First-principles data

orthorhombic FeCoB (space group Ima2), under biaxial strain of -3% in the (001) plane by PET-OMat-S (machine-learned potential) => volume 8.5 Å3/atom
tetragonal Ba$_3$ZrNb$_2$O$_9$ (space group P4/mmm) by PBEsol => crystal density 6.602 g cm⁻³, average nearest-neighbor distance 2.218 angstrom, lattice constant a 4.114 angstrom, lattice parameter c 12.38 angstrom, average distance from the Nb site to its 6 nearest neighbors 2.050 angstrom
rhombohedral Zn$_2$SnSiO$_6$ (space group R3) by r²SCAN => computed E$_g$ (direct) 3.246 eV
rhombohedral Mg$_2$PI (space group R3m), constrained to the Mg$_2$PBr lattice by SevenNet-l3i5+D3(BJ) (machine-learned potential) => compression modulus 48 GPa
tetragonal Sc$_3$Y$_2$N$_5$ (space group I4/mmm), constrained to the Sc$_3$In$_2$N$_5$ lattice by PBEsol => computed electronic band gap 0.00 eV
monoclinic Y$_6$GaAlN$_8$ (space group C2/m) by PET-MAD-S 1.6+D3(BJ) (machine-learned potential) => volume 13.0 Å3/atom
CaCl2-type platinum(IV) oxide, +2.4% (001) biaxial strain, out-of-plane dimension fixed by PET-OMat-S (machine-learned potential) => strain energy 15.53 meV/atom, average in-plane normal stress (+ tensile, − compressive) 8.774 GPa
LuZrPtAu3 (space group Cm), at 4 GPa by PBE => density of states at the Fermi level 0.359 states/eV per atom
InF3 (space group R-3c), at 12 GPa by PET-OMAD-S (machine-learned potential) => volume 12.0 Å3/atom; vs measured: InF3 (R-3c) at ambient pressure: volume = 15.19 Å³/atom (diffraction)
orthorhombic Sr$_2$SnS$_4$ (space group Ama2), -2% axial strain in the [100] direction by HSE06@PBE => computed electronic band gap 3.54 eV
trigonal HfV$_2$O$_6$ (space group P$\bar{3}$m1) by r²SCAN => computed electronic band gap 0.00 eV
MnBi (space group P63/mmc), -1.5% biaxial strain in the (11-20) plane by LDA => volume 20.0 Å3/atom
HfSnS4 (space group P3m1), +2.25% shear strain between [1-100] and [11-20] by HSE06@PBE => computed E$_g$ (direct) 2.648 eV
tetragonal Cu$_2$MnSnTe$_4$ (space group I$\bar{4}$2m) by PBEsol => volume 28.2 Å3/atom
tetragonal Sr$_2$TiRuO$_6$ (space group P4/mmm) by r²SCAN (remark: doubtful) => spin polarization P close to the Fermi level -83.79 %, maximum site-projected spin moment 1.412 μ_B
trigonal SnSi$_5$C$_6$ (space group P3m1) by LAK => directional harmonic mean hole mass ⟨1/m$_h$*⟩⁻¹ 0.631 m₀
Ti3AlN (space group Pm-3m), +2% uniaxial strain along [110] by PBEsol => lowest optical-branch frequency at the BZ center (negative for an imaginary mode) 175.7 cm^-1
HfCo2 (space group Fd-3m) by PBE => volume 13.5 Å3/atom; vs measured: volume = 13.68 Å³/atom (diffraction)
hexagonal LiNbBr$_3$ (space group P6$_3$/mmc) by r²SCAN => heat of formation -1.05 eV atom⁻¹
MnPtSb (space group F-43m) by r²SCAN => elastic stiffness coefficient c$_{12}$ 101.0 GPa, elastic stiffness coefficient c$_{44}$ 44.36 GPa, maximum site-projected spin moment 4.120 μ_B, isotropic Poisson ratio (VRH) 0.364, v$_L$ (polycrystal) 4.003 km/s, S-wave velocity of the polycrystalline material 1.853 km/s; vs measured: ordered moment = 4.02 μB (half-Heusler, for Mn, spin moment only, XMCD sum rules)
orthorhombic Zr$_4$CN$_3$ (space group Pmmm) by r2SCAN+rVV10 (remark: doubtful: it includes the strain energy of another functional's geometry) => heat of formation -1.85 eV atom⁻¹
orthorhombic MoAg (space group Pmma), constrained to the MoIr lattice by PBE => DOS within ~0.2 eV of E$_F$ 0.691 states/eV per atom, mean Fermi velocity ⟨v$_F$⟩ 4.570 10⁵ m/s
tetragonal Pb$_3$SnS$_4$ (space group P4/mmm) by PET-OMat-S (machine-learned potential) => volume 26.5 Å3/atom
Ruddlesden-Popper strontium orthostannate (space group I4/mmm) by PBE => directional harmonic mean hole mass ⟨1/m$_h$*⟩⁻¹ 1.404 m₀
rhombohedral ZnSnN$_2$ (zinc tin nitride) (space group R3m) by PET-OMAD-S (machine-learned potential) => heat of formation 0.02 eV atom⁻¹
orthorhombic barium indate by HSE06@PBE => computed E$_g$ (direct) 2.262 eV; vs measured: optical gap = 2.94 eV (at an unstated temperature, by diffuse reflectance spectroscopy, on a polycrystal)
hexagonal Au$_4$CuAl$_5$ (space group P$\bar{6}$m2) by r2SCAN+rVV10 (remark: doubtful: it includes the strain energy of another functional's geometry) => heat of formation -0.17 eV atom⁻¹
wurtzite ZnSe (space group P63mc), -1.5% biaxial strain in the (0001) plane by GLLB-SC => directional harmonic mean hole mass ⟨1/m$_h$*⟩⁻¹ 0.312 m₀; vs measured: unstrained ZnSe (zincblende, F-43m): hole mass = 0.6 m_e
gamma-Si3N4 (space group Fd-3m), -1.5% biaxial strain in the (001) plane by r²SCAN => strain energy 7.522 meV/atom, average in-plane normal stress (+ tensile, − compressive) -9.984 GPa
rhombohedral ordered GaTe$_{0.5}$Se$_{0.5}$ (space group R3m), +1.5% axial strain in the [1$\bar{1}$00] direction by PBE+D3(BJ) => lattice constant a 3.980 angstrom, lattice parameter c 24.19 angstrom, crystal density 5.242 g cm⁻³, average nearest-neighbor distance 2.514 angstrom, distance from tellurium to the closest atom in its first coordination shell 2.639 angstrom, d$_{max}$ from Te to its first coordination shell 2.646 angstrom
HfMoN2 (space group P-6m2), -1% biaxial strain in the (0001) plane by BLYP => DOS within ~0.2 eV of E$_F$ 0.631 states/eV per atom
hexagonal Ta$_2$TiN$_3$ (space group P$\bar{6}$) by PET-OMat-S (machine-learned potential) => volume 11.2 Å3/atom